DFT results

| Formula | Symmetry | Case | lab value | Functional | Remark | Result |
|---|---|---|---|---|---|---|
| M'-type TaYO4 (010) surface | - | 16.3-Å-thick slab | - | PW91 | - | electron affinity 3.35 eV |
| ordered FeSe0.5Te0.5 (11-20) surface | P-6m2 | 3.9-Å-thick slab | - | DFT (PBE) | - | computed band-gap energy 0.00 eV |
| K2S3 (100) surface | Cmc21 | 14.7-Å-thick slab | - | DFT (PBE) | - | electron affinity 3.41 eV |
| CuAgCo | I4mm | - | - | PW91 | - | magnetic moment per atom 0.54 μ_B/atom |
| Ga3PAsSb | Imm2 | - | - | PET-OMat-S+D3(BJ) (machine-learned potential) | - | volume per atom 23.8 Å^3/atom |
| HfSnO4 (100) surface | Cmmm | 10.2-Å-thick slab | - | DFT (PBEsol) | - | ionization potential (IP) 7.30 eV |
| fluorite-type NiSi2 (111) surface | - | 12.6-Å-thick slab | - | DFT (PBE) | - | surface energy 0.98 J/m² |
| Y2O2Te (100) surface | I4/mmm | 5.8-Å-thick slab | - | r2SCAN meta-GGA | doubtful: it includes the strain energy of another functional's geometry | surface energy 1.45 J/m² |
| NiPtCoMn | Pmm2 | - | - | SevenNet-0 (machine-learned potential) | - | shear modulus (VRH average) 62.35 GPa; Hill Young's modulus EH 164.0 GPa; νH 0.315; longitudinal sound speed in the polycrystalline material 4.308 km/s; shear sound speed (polycrystalline) 2.237 km/s; θD^el 323.3 K |
| ordered Mg0.5Cd0.5Te | I-42d | - | - | DFT (PBEsol) | - | ΔHf -0.60 eV atom⁻¹ |
| PtSeTe | P3m1 | neutral Se monovacancy, 27-atom host supercell | - | vdW-DF-cx | - | D(E) averaged from about 0.4 eV below to about 0.4 eV above EF 0.367 states/eV per atom |
| β′-ZnCu | - | substitutional Fe on the Cu site, doped with 25% iron | - | DFT (PBEsol) | - | D(E) averaged from about 0.4 eV below to about 0.4 eV above EF 0.338 states/eV per atom; near-EF spin polarization 16.84 %; M_tot per cell 0.844 Bohr magnetons; largest on-site spin moment 1.196 Bohr magnetons |
| B1 PbS | - | neutral O interstitial defect, 32-atom host supercell | undoped PbS (cubic, Fm-3m): band gap = 0.41 eV (298 K) | PBE0 | - | computed largest eigenvalue gap in the neighborhood of the Fermi level 1.509 eV; computed occupied-unoccupied gap 1.509 eV |
| GaTe | - | substitutional Sb on the Te site in a sheet, 1 out of 18 | - | PBE+D3 | doubtful: it includes the strain energy of another functional's geometry | substitution energy E_sub 1.34 eV |
| MoWSe4 | - | sheet | - | HSE06@PBE | - | computed band-gap energy 2.04 eV |
| osbornite (TiN) | - | - | a = 4.241 Å (powder) | DFT-LDA | - | unit cell dimension a 4.174 Å |